First-principles data

DFT (r2SCAN) predicts that monoclinic SiP2O7 (remark: without LO-TO splitting) has a highest optical phonon frequency at Γ of 1304 cm^-1. Experimentally, SiP2O7 (cubic, Pa-3) has a highest zone-centre phonon of 1234 cm⁻¹ (polycrystal, Ag mode, Raman spectroscopy). r2SCAN+U gives CaTi2O4-type MgCr2O4 (remark: without LO-TO splitting) a highest optical phonon frequency at Γ of 702 cm^-1. In experiments on MgCr2O4 (Fd-3m), the highest zone-centre phonon is 684 cm⁻¹ (single crystal, Raman). DFT (r2SCAN) gives CuPtPS2 in No. 36 (remark: without LO-TO splitting) a highest optical phonon frequency at Γ of 481 cm^-1. r2SCAN+rVV10 predicts that Ba2Cd2As3 in No. 12 (remark: without LO-TO splitting) has a highest optical phonon frequency at Γ of 234 cm^-1.